Computed values

With PBE+D3(BJ), we obtain for monoclinic AgPS₃ (C2/m) a V/N of 20 A^3/atom. In the lab, AgPS3 (C2/m) shows a volume of 21.13 Å³/atom (diffraction). Calculations on rock-salt BaS with GGA-PBE yield a V/N of 33 A^3/atom. Measurements on BaS (Fm-3m) find a volume of 32.58 Å³/atom (diffraction). With GGA-PBEsol, we obtain for Pt a V/N of 15 A^3/atom. As measured, Pt (Fm-3m) has a volume of 15.09 Å³/atom (diffraction). With MACE-MPA-0 (machine-learned potential), we obtain for tetragonal ordered Si₂.₅Ge₁.₅C (I4̄m2) (remark: doubtful: it relaxed to a cell whose proportions differ from the given one's by over 8%) a V/N of 16 A^3/atom. Calculations on MnFe3 (Cmmm) with PET-OMat-S (machine-learned potential) yield a V/N of 11 A^3/atom. Calculations on rhombohedral BiSbI₆ (R3̄) with PET-OMat-S+D3(BJ) (machine-learned potential) yield a V/N of 41 A^3/atom. Calculations on Si2N2O (Cmc21) with GGA-PBEsol yield a V/N of 12 A^3/atom. In experiments on Si2N2O (Cmc21), the volume is 11.82 Å³/atom (diffraction). With PBE+D3(BJ), we obtain for rhombohedral SbInSeTe₂ (R3m) a V/N of 29 A^3/atom.